Calculated properties

PET-OMat-S+D3(BJ) (machine-learned potential) gives BiSbSe2I2 (space group Pmn21) a volume of 31.3 Å³/atom.
Experiment gives AgAsO3 (Pca21) a volume of 13.57 Å³/atom (diffraction). SevenNet-l3i5 (machine-learned potential) predicts that AgAsO3 (space group R3m) has a volume of 15.9 Å³/atom.
PBEsol gives HgZn3S4 (space group Pm) a volume of 20.7 Å³/atom.
optB88-vdW gives ZnSn3O4 (space group P4mm) a volume of 17.8 Å³/atom.
Stillinger-Weber (force field) gives Cd5S2Se2Te (space group I-4m2) (at 2 gigapascals) a volume of 26.7 Å³/atom.
Experimentally, Co2MnSi (Fm-3m) has a volume of 11.09 Å³/atom (diffraction). r²SCAN predicts that Heusler Co2MnSi has a volume of 11.0 Å³/atom.
PET-MAD-S 1.6+D3(BJ) (machine-learned potential) gives Ga2AlSb3 (space group Imm2) (at 1.5 gigapascals) a volume of 27.9 Å³/atom.
MACE-MPA-0 (machine-learned potential) predicts that TaSbO5 (space group P2/m) has a volume of 12.7 Å³/atom.
PBE+D3(BJ) predicts that NbMoS2Se2 (space group Pm) has a volume of 19.1 Å³/atom.
SevenNet-0+D3(BJ) (machine-learned potential) predicts that Lu2GaAlO6 (space group R3) has a volume of 11.3 Å³/atom.
PET-OMAD-S+D3(BJ) (machine-learned potential) gives RbInZr2O6 (space group I-42m) (at 4 gigapascals) a volume of 12.7 Å³/atom.
Experiment gives unstrained B2O3 (P3121) a volume of 9.05 Å³/atom (diffraction). r²SCAN+rVV10 gives B2O3 (space group R-3c) (biaxial ε∥ = +1%, (0001) plane) a volume of 9.8 Å³/atom.
PBE gives Co4SiP8 (space group I41/a) a volume of 14.2 Å³/atom.
MACE-MPA-0 (machine-learned potential) predicts that HfTiN2 (space group P-6m2) has a volume of 10.6 Å³/atom.
PBE predicts that NiHfO3 (space group R-3) (non-spin-polarized) has a volume of 11.3 Å³/atom.
PET-OMat-S (machine-learned potential) gives Li4GaH4 (space group I4/m) a volume of 9.8 Å³/atom.
Experiment gives unstrained CoGa (Pm-3m) a volume of 11.92 Å³/atom (diffraction). r²SCAN gives B2 CoGa (space group Pm-3m) (-3.6% uniaxial strain along [110]) a volume of 11.4 Å³/atom.
In the lab, Ba2LaRuO6 (P-1) shows a volume of 15.59 Å³/atom (diffraction). r²SCAN predicts that Ba2LaRuO6 (space group P-1) has a volume of 15.7 Å³/atom.
PBE gives SrCu2O2 (space group I41/amd) a volume of 15.2 Å³/atom.
LDA predicts that Fe3NiN (space group Pm-3m) (remark: doubtful) has a volume of 9.6 Å³/atom.
Experiment gives LiBiO2 (Ibam) a volume of 14.51 Å³/atom (diffraction). MS2 predicts that LiBiO2 (space group I41/amd) has a volume of 13.2 Å³/atom.
PBEsol gives MgHgZnO3 (space group P3m1) a volume of 13.4 Å³/atom.
PBE predicts that Sr2TiMoO6 (space group I4/m) (uniaxially strained by -3% along [100]) has a volume of 12.4 Å³/atom.
PBE gives La3TiO6 (space group Pm) a volume of 15.4 Å³/atom.